Computed values

Calculations on Hf2Zr2S7Se [Cm, monoclinic] with PBE0 yield a calculated smallest direct gap of 1.901 eV.
Experimentally, GaTe (P63/mmc) has a smallest direct gap of 1.45 eV (film, optical transmission). Calculations on ε-gallium(II) telluride [P-6m2, hexagonal] with PBE0 yield a calculated smallest direct gap of 1.832 eV.
In the lab, unstrained GeO2 (rutile, P42/mnm) shows a band gap of 4.68 eV. Calculations on rutile GeO2 [P42/mnm] (-1.5% biaxial strain in the (001) plane) with PBE+D2 yield a calculated smallest direct gap of 1.313 eV.
Calculations on NaLiSe [F-43m] (-0.75% biaxial strain in the (001) plane) with GW (G₀W₀@PBE) yield a calculated smallest direct gap of 4.115 eV.
Calculations on Li2TaNbO6 [C2, monoclinic] ((001) biaxial strain, ε = -1.5%) with HSE06@PBE yield a calculated smallest direct gap of 5.643 eV.
Calculations on a 2D sheet of ordered W0.5Mo0.5Se2 with HSE06@PBE yield a calculated smallest direct gap of 2.119 eV.
In experiments on unstrained AlAs (F-43m), the smallest direct gap is 2.9 eV (300 K). Calculations on zinc blende aluminium arsenide [F-43m, cubic] (+1% biaxial strain parallel to (001), zero out-of-plane strain) with HSE06@PBE yield a calculated smallest direct gap of 2.333 eV.
Calculations on lead zirconium oxide [P4mm, tetragonal] with LDA yield a calculated smallest direct gap of 2.520 eV.